Simulation summary

According to DFT (LDA), cubic ScPb2TaO6 in Fm-3m has an energy of formation of -2.80 eV per atom. Experimentally, CdSe (P63mc) has a formation enthalpy of -140 kJ/mol (298 K, thermochemical tables). At the MACE-MPA-0 (machine-learned potential) level, wurtzite CdSe in P63mc shows an energy of formation of -0.64 eV per atom. According to r2SCAN+SOC, Zr2Pb2P3Cl3 in P-6m2, #187 has an energy of formation of -0.77 eV per atom. According to SevenNet-l3i5 (machine-learned potential), intermetallic AuAgIn in P63/mmc, #194 has an energy of formation of -0.06 eV per atom. Experimentally, La2Al2O6 (R-3c) has a formation enthalpy of -3588 kJ/mol, or -3.7185 eV/atom (298 K). According to SevenNet-l3i5 (machine-learned potential), LaAlO3 (lanthanum aluminum oxide) in I4/mcm, #140 has an energy of formation of -3.31 eV per atom. At the DFT (PBE) level, RbLi6BiO6 (rubidium lithium bismuth oxide) in R-3m, #166 shows an energy of formation of -1.71 eV per atom. At the DFT (PBEsol) level, TaRuO4 in P21/c shows an energy of formation of -1.88 eV per atom. At the PBE+D3(BJ) level, ordered CdSe0.5Te0.5 in P-3m1, #164 (remark: doubtful: it includes the strain energy of another functional's geometry) shows an energy of formation of -0.37 eV per atom. At the DFT (PBE) level, Pb3SnF10 (lead tin fluoride) in Pmmm, #47 shows an energy of formation of -2.30 eV per atom. At the PBE+D3(BJ) level, InGaAl2S6 (indium gallium aluminum sulfide) in Pm, #6 (remark: doubtful: it includes the strain energy of another functional's geometry) shows an energy of formation of -0.89 eV per atom. At the LAK level, intermetallic MnCoNi2 in C2/m, #12 (remark: doubtful: it includes the strain energy of another functional's geometry) shows an energy of formation of 0.26 eV per atom. According to DFT (LDA), Nb2CO in R-3m, #166 (remark: doubtful: it includes the strain energy of another functional's geometry) has an energy of formation of -1.41 eV per atom.